First-principles data

Calculations on GeHgSTe (space group P4/mmm) with MACE-MPA-0 (machine-learned potential) yield a volume of 25.2 Å³ per atom.
With GGA-PBEsol, we obtain for O6Pb2TiZr (space group P4/mmm) a lattice constant a of 4.048 Å, a lattice constant c of 8.020 Å, a density of 8.205 g/cm³, a mean distance to the nearest neighbour of 2.140 Å and a shortest distance from Pb to another atom of 2.775 Å.
With SevenNet-0 (machine-learned potential), we obtain for AsCu2Mn2Sb (space group P21/m) (under uniaxial strain of -4.5% in the [100] direction) a volume of 16.1 Å³ per atom.
Calculations on Ag2PbGeO4 (space group Ama2) with GGA-PBEsol yield a calculated band gap of 1.26 eV.
With GGA-PBEsol, we obtain for Li2VScO4 (space group P2/m) (remark: doubtful: it includes the strain energy of another functional's geometry) a formation energy of -2.76 eV per atom.
Calculations on Si3Ge5 (space group P3m1) with GFN1-xTB (tight binding) yield a volume of 23.3 Å³ per atom.
Calculations on O6Si2Zr (space group C222) with PET-OMat-S+D3(BJ) (machine-learned potential) yield a volume of 17.2 Å³ per atom.
Calculations on InLiO (space group P4/mmm) ((110) plane strained biaxially by +0.8%) with r²SCAN yield a calculated band gap of 0.00 eV.
Calculations on CdI2-type HfSe2 (under biaxial strain of +3% in the (0001) plane, other dimensions fixed) with PET-OMat-S+D3(BJ) (machine-learned potential) (remark: without LO-TO splitting) yield a highest zone-center phonon frequency of 205 cm⁻¹.
With PET-OMAD-S (machine-learned potential), we obtain for MoNa2O6Ti (space group R3) an elastic constant C11 of 199.4 GPa, an elastic constant C12 of 81.23 GPa, an elastic constant C13 of 55.87 GPa, an elastic constant C33 of 184.5 GPa and an elastic constant C44 of 17.74 GPa.
Calculations on HfO8VZr2 (space group Pmm2) with GGA-PBE yield a net magnetic moment of 0.08 μB per atom.
With GFN1-xTB (tight binding), we obtain for Al4P3Sb (space group Amm2) a volume of 22.1 Å³ per atom.
Calculations on CdTe4Zn3 (space group Amm2) (under uniaxial strain of +1.6% in the [001] direction) with AM05 yield a volume of 29.7 Å³ per atom.
With r²SCAN+D3(BJ), we obtain for Mo2S3Te (space group P3m1) ((0001) plane strained biaxially by -1.5%) a mean electron effective mass of 0.61 electron masses.
Calculations on NbO4V (space group I-4m2) with GGA-PBE yield a density of states within about 0.2 eV of the Fermi level of 0.528 states/eV per atom, a largest spin moment on one atom of 1.721 μB and an energy relative to the Pc structure of 40.87 meV/atom.
Calculations on Nb6CP5 (space group P2/m) with GGA-PBE yield a density of states within about 0.4 eV of the Fermi level of 0.567 states/eV per atom.
Calculations on a two-dimensional structure of Se4SnTa (uniaxial Δa/a0 = -1.5%, with a the shortest lattice vector) with GGA-PBE yield a work function of 5.21 eV.
Calculations on a two-dimensional structure of MoO3 with LAK yield an ionization potential of 8.88 eV.
Calculations on AlInO3 (space group R3) with HSE06@PBE yield a calculated smallest direct gap of 4.200 eV.
With GGA-PBEsol, we obtain for a two-dimensional structure of Hf4S3SeTe4 (biaxially strained in plane by -1%) a mean distance to the nearest neighbour of 2.638 Å, a height between the outermost atoms of 3.438 Å, a shortest distance from Hf to its first shell of neighbours of 2.505 Å and a longest distance from Hf to its first shell of neighbours of 2.873 Å.
With LDA, we obtain for CCr2Mo2N3 (space group P-6m2) (P-6m2 atomic arrangement with 15% mixed pairs) (remark: doubtful: it includes the strain energy of another functional's geometry) a formation energy of -0.67 eV per atom.
With MACE-MPA-0+D3(BJ) (machine-learned potential), we obtain for AlGaSb2 (space group P3m1) a volume of 28.8 Å³ per atom.
With GGA-PBE, we obtain for LiNaS2 (space group P-3m1) a hole mass (harmonic mean over directions) of 1.485 m_e.
With GGA-PBE, we obtain for HfN2TiZr2 (space group Amm2) a density of states within about 0.2 eV of the Fermi level of 0.509 states/eV per atom.
Calculations on a sheet of Sn3SSe5 (+1% biaxial strain in its plane) with r²SCAN yield a mean distance to the nearest neighbour of 2.680 Å, a height between the outermost atoms of 3.164 Å, a shortest distance from Sn to its first shell of neighbours of 2.598 Å and a longest distance from Sn to its first shell of neighbours of 2.742 Å.
With rev-vdW-DF2, we obtain for C4GeSi5 (space group Imm2) (under uniaxial strain of -2% in the [010] direction) a density of states within about 0.2 eV of the Fermi level of 0.072 states/eV per atom.
Calculations on AgAsS2 (space group R-3m) with revPBE+D3 yield a formation energy of -0.18 eV per atom.
Calculations on GeSb2Se2Te2 (space group I-4m2) with GGA-PBE yield a formation energy of -0.06 eV per atom.
Calculations on Pb3Si5 (space group Pmm2) (under uniaxial strain of -0.5% in the [100] direction) with GGA-PBE yield a density of states within about 0.2 eV of the Fermi level of 0.227 states/eV per atom.
Calculations on TiO2 (space group P3121) with GFN1-xTB (tight binding) yield a volume of 17.0 Å³ per atom. As measured, TiO2 (P42/mnm) has a volume of 10.40 Å³/atom (diffraction).
Calculations on theta-NTa (+2.4% [1-100] uniaxial strain, lateral dimensions fixed) with GGA-PBEsol yield a lowest optical phonon at the zone centre (negative if imaginary) of 500.8 cm⁻¹.
Calculations on BaVCrO4 (space group Pmmn) with PBE+U yield a calculated gap between filled and empty bands at the mesh's k-points, which can be wider than the band gap (0 if under 0.1 eV) of 1.90 eV.